Formula	Symmetry	System	Method	Remark	Result	experiment
Ta2HfC3	I4/mmm	with the lattice vectors of Ta2NbC3	DFT-PBEsol	-	density of states within about 0.2 eV of the Fermi level 0.278 states/eV per atom; Drude plasma energy (mean over directions) 6.918 eV; Drude plasma energy (in the basal plane) 6.798 eV; Drude plasma energy (along c) 7.151 eV; resistivity times mean free path, ρλ (mean over directions) 8.952 10⁻¹⁶ Ω m²; resistivity times mean free path, ρλ (in the basal plane) 9.183 10⁻¹⁶ Ω m²	-
SrPbO2	Pma2	-	revPBE+D3(BJ)	-	hole mass (harmonic mean over directions) 0.274 m_e	-
MgCd4ZnS6	P3m1	-	DFT (r2SCAN)	-	lattice constant a 4.071 Å; lattice constant c 20.04 Å; density 4.224 g/cm³; mean distance to the nearest neighbour 2.467 Å; shortest distance from Cd to its first shell of neighbours 2.524 Å; longest distance from Cd to its first shell of neighbours 2.549 Å	-
ScTaO4	Pnc2	-	DFT-PBE	-	hole mass (harmonic mean over directions) 2.574 m_e	-
NbP	I41md	-	optB88-vdW	-	volume 16 Å³ per atom	-
SnPbSSe	P3m1	-	PET-OMat-S (machine-learned potential)	doubtful: it includes the strain energy of another functional's geometry	formation energy -0.4 eV per atom	-
GaTaCGe	P3m1	-	DFT-PBEsol	-	density 8.809 g/cm³; mean distance to the nearest neighbour 2.166 Å; lattice constant a 3.148 Å; mean distance from the Ta site to its first shell of neighbours 2.554 Å	-
TiMoN2	P63/mmc	at 8 GPa	DFT (r2SCAN)	-	volume 10 Å³ per atom	-
ordered In0.5Ga0.5Te	I222	-	DFT (r2SCAN)	-	theoretical smallest direct gap 0.234 eV	-
KSbSe2	P2/c	-	DFT-PBE	doubtful: this method may have relaxed the cell to another structure than the given one	volume 35 Å³ per atom	KSbSe2 (P-1): volume = 30.48 Å³/atom (diffraction)
Ni2NH	P-4m2	-	PET-OMAD-S (machine-learned potential)	-	shear modulus (Hill average) 59.62 GPa; Young's modulus (Hill average) 160.7 GPa; elastic constant C11 272.5 GPa; elastic constant C12 84.54 GPa; elastic constant C13 140.6 GPa; elastic constant C33 339.9 GPa	-
BiSbSeTe2	-	sheet	DFT-PBEsol	doubtful	ionization potential 5.3 eV	-